| formula | space group | system | theory | remark | result | experiment |
|---|---|---|---|---|---|---|
| La3Ir4Ge4 | Immm | - | r2SCAN+rVV10 | - | magnetization M 0.00 μ_B/atom | - |
| VBO₄ | I4̄ | - | HSE06 hybrid DFT | - | theoretical energy band gap 4.59 eV | - |
| YSiTe₃ | P2₁/m | - | r2SCAN+rVV10 | - | modulus of elasticity in shear 9 GPa; Young's modulus 24 GPa | - |
| Pd2TlTe | Pbcm | - | r2SCAN+rVV10 | - | theoretical density 10.65 g/cc; E_hull (compound itself excluded from the hull) 26 meV per atom; atomization energy per atom 3.73 eV atom⁻¹; DOS at EF 0.54 per eV per atom | - |
| Ga₃Ba₃N₅ | C2/c | - | DFT (PBEsol) | - | bulk modulus B 84 GPa | - |
| Rb₃YB₂O₆ | P3̄m1 | - | r2SCAN meta-GGA | - | theoretical density 3.99 g/cc; E_hull (compound itself excluded from the hull) -17 meV per atom; atomization energy per atom 5.64 eV atom⁻¹ | - |
| ZnBi₄O₉ | P2/c | - | r2SCAN meta-GGA | - | ΔEf -1.11 eV atom⁻¹ | - |
| V16Se15Cl | Fmm2 | - | r2SCAN meta-GGA | - | magnetization M 0.00 μ_B/atom | - |
| GdB₂O₅H | P2₁ | - | HSE06 hybrid DFT | - | theoretical energy band gap 6.82 eV | - |
| ZrHf | P4/mmm | - | r2SCAN meta-GGA | - | modulus of elasticity in shear 41 GPa; Young's modulus 107 GPa | - |
| Ca19In8N7 | Fm-3m | - | r2SCAN meta-GGA | the magnetic order is undecided | magnetization M 0.02 μ_B/atom | - |
| KCaI3 | Cmcm | (130) surface | r2SCAN meta-GGA | - | E_surf 0.17 J/m2 | - |
| FeSc₃₅Sb₁₈P₁₈ | P3m1 | - | r2SCAN meta-GGA | the magnetic order is undecided | largest atom-resolved magnetic moment 3.25 μB; saturation magnetisation μ_0M_s 0.03 T; magnitude of the spin polarization at the Fermi level 1 %; energy by which FM order is favored over the best competing order 3 meV per magnetic atom | - |
| tetragonal strontium nickel molybdate | - | - | HSE06 hybrid DFT | - | theoretical energy band gap 3.38 eV | Sr2NiMoO6 (I4/m): band gap 2.1 eV (nanostructure, optical absorption) |
| N3SeS4Cl5 | P21/c | - | r2SCAN+rVV10 | - | theoretical density 2.43 g/cc; E_hull (compound itself excluded from the hull) 224 meV per atom; atomization energy per atom 2.79 eV atom⁻¹ | - |
| ScIr2Ga7 | I4/mmm | - | r2SCAN meta-GGA | - | average volume per atom 17.0 Å³ per atom | - |